DFT results

Task: estimate the r2SCAN result for PbPtO3 (Cmcm, #63).
Answer: density 11.39 g/cm³, mean distance to the nearest neighbour 2.118 Å, lattice constant a 3.233 Å, lattice constant b 10.73 Å, lattice constant c 7.570 Å and mean distance from the Pb site to its 8 nearest neighbours 2.622 Å

Q: What does r2SCAN+SOC give for Na2UO3 (C2/m, #12)?
A: The magnetic moment is 0.3 μB per atom.

Q: What does GFN1-xTB (tight binding) give for SnPt3S4Se4 (P3m1, #156) (at 1 GPa)?
A: The density of states within about 0.4 eV of the Fermi level is 0.469 states/eV per atom.

Q: What does HSE06 give for BaIn2Te4 (I422, #97)?
A: The electron effective mass is 0.25 electron masses.

Q: What does GLLB-SC give for RbTe (P-62m, #189)?
A: The electron effective mass is 0.30 electron masses.

Q: What does MACE-MPA-0 (machine-learned potential) give for IrTl2SbO8 (Cmmm, #65)?
A: The formation energy is -1.0 eV per atom.

Task: estimate the PBEsol result for LiSeAsO (Cm).
Answer: hole mass (harmonic mean over directions) 0.186 m_e

Q: What does r2SCAN give for PbGe7SeTe7 (Cm, #8) (-1.5% axial strain in the [100] direction)?
A: The volume is 28 Å³ per atom.

Q: What does HSE06 give for Ta2RuGe2 (P4/mbm, #127)?
A: The density of states within about 0.2 eV of the Fermi level is 0.143 states/eV per atom.

Q: What does PBEsol give for TaAg8 (I4/mmm) (-1.6% biaxial strain in the (001) plane)?
A: The volume is 17 Å³ per atom.

Task: estimate the PET-OMat-S (machine-learned potential) result for ScWB2 (Amm2) (remark: without LO-TO splitting).
Answer: highest zone-center phonon 703 cm⁻¹

Q: What does WC give for tetragonal rutile tin dioxide (+3% (100) biaxial strain)?
A: The volume is 13 Å³ per atom.
In experiments on unstrained SnO2 (P42/mnm), the volume is 11.92 Å³/atom (diffraction).

Q: What does r2SCAN+rVV10 give for Ta2W2Co (I4/mmm, #139) (with the lattice vectors of Ta2W2Ru)?
A: The magnetic moment is 0.4 μB per atom.

Task: estimate the SevenNet-0 (machine-learned potential) result for Sn3Ge4Si3 (Imm2).
Answer: shear modulus (Hill average) 15.24 GPa, Young's modulus (Hill average) 41.72 GPa, Poisson's ratio (Hill average) 0.368, Vickers hardness (empirical estimate) 2.302 GPa, longitudinal speed of sound in a polycrystal 3.960 km/s and transverse speed of sound in a polycrystal 1.807 km/s

Task: estimate the GAM result for zinc tungstate (ZnWO4) (P2/c, #13) (-1% (010) biaxial strain) (remark: doubtful).
Answer: hole mass (harmonic mean over directions) 1.500 m_e

Q: What does PET-OMat-S (machine-learned potential) give for CuInSe2 (Ima2) (Ima2 order)?
A: The bulk modulus is 52 GPa.
Measurements on CuInSe2 (chalcopyrite, I-42d) find a bulk modulus of 62 GPa.